First-principles data

We ran r2SCAN on KNa2B3O6 (space group C2/c) and found that its electronic contribution to the dielectric constant is 2.36, its frequency of the lowest-lying optical mode is 71 cm-1, its maximum phonon frequency ω_max at Γ (with NAC) is 1565 cm-1 and its inverse effective dielectric constant (1/ε∞ − 1/ε_0) is 0.296.
We ran r2SCAN on AgSb2Se3Cl (space group P21/m) and found that its electronic contribution to the dielectric constant is 14.70.
When KCO (space group I4/mmm) is calculated with r2SCAN, the electronic contribution to the dielectric constant is 2.62, the lowest zone-center optical phonon frequency is 52 cm-1 and the maximum phonon frequency ω_max at Γ (with NAC) is 2289 cm-1.
When Pb2MgF6 (space group Aea2) is calculated with r2SCAN, the electronic contribution to the dielectric constant is 3.09, the lowest zone-center optical phonon frequency is -40 cm-1 and the maximum phonon frequency ω_max at Γ (with NAC) is 542 cm-1.
We ran r2SCAN on Y2(SO4)3 (space group Pbcn) and found that its electronic contribution to the dielectric constant is 2.40, its lowest zone-center optical phonon frequency is 10 cm-1 and its maximum phonon frequency ω_max at Γ (with NAC) is 1274 cm-1.
We ran r2SCAN on La2AlO3N (space group I4mm) and found that its electronic contribution to the dielectric constant is 5.42, its lowest zone-center optical phonon frequency is 110 cm-1 and its maximum phonon frequency ω_max at Γ (with NAC) is 686 cm-1.
We ran r2SCAN on LaCuS2 (space group P21/c) and found that its electronic contribution to the dielectric constant is 8.31.
We ran r2SCAN on Cs3Pb2F7 (space group C2/c) and found that its electronic contribution to the dielectric constant is 2.61, its lowest zone-center optical phonon frequency is 21 cm-1, its maximum phonon frequency ω_max at Γ (with NAC) is 408 cm-1 and its average polar-mode frequency ⟨ω⟩ is 85 cm-1.
When LuTaO4 (P2/c) is measured, the electronic permittivity is 4.18 (M'-type fergusonite, P2/a, ceramic, 300 K, infrared reflectivity fit). When M'-LuTaO4 is calculated with r2SCAN, the electronic contribution to the dielectric constant is 4.40, the lowest zone-center optical phonon frequency is 93 cm-1, the maximum phonon frequency ω_max at Γ (with NAC) is 830 cm-1 and the average polar-mode frequency ⟨ω⟩ is 170 cm-1.
When Rb2U2O7 (space group P21/c) is calculated with r2SCAN, the electronic contribution to the dielectric constant is 3.77, the lowest zone-center optical phonon frequency is 30 cm-1, the maximum phonon frequency ω_max at Γ (with NAC) is 875 cm-1, the wavenumber of the lowest infrared-active vibration is 30 cm-1 and the zero-frequency birefringence is 2.63.
We ran PBEsol on ferruccite (NaBF4) (space group Cmcm) and found that its electronic contribution to the dielectric constant is 1.78, its lowest zone-center optical phonon frequency is 42 cm-1, its maximum phonon frequency ω_max at Γ (with NAC) is 1157 cm-1 and its frequency of Na vibrating in phase with its periodic images is 157 cm-1.
We ran r2SCAN on BaAgSb (space group P63/mmc) and found that its electronic contribution to the dielectric constant is 12.49.
We ran r2SCAN on Bi2CdO4 (space group C2/m) and found that its electronic contribution to the dielectric constant is 5.17.
We ran HSE06 on delafossite LuAgO2 and found that its electronic contribution to the dielectric constant is 4.31, its lowest zone-center optical phonon frequency is 78 cm-1 and its maximum phonon frequency ω_max at Γ (with NAC) is 643 cm-1.
We ran r2SCAN on BeBC3N3 (space group R3m) and found that its electronic contribution to the dielectric constant is 3.00, its lowest zone-center optical phonon frequency is 123 cm-1 and its maximum phonon frequency ω_max at Γ (with NAC) is 2284 cm-1.
We ran r2SCAN on TbBiNb2O8 (space group C2) and found that its electronic contribution to the dielectric constant is 5.28, its lowest zone-center optical phonon frequency is 86 cm-1, its maximum phonon frequency ω_max at Γ (with NAC) is 821 cm-1 and its average polar-mode frequency ⟨ω⟩ is 128 cm-1.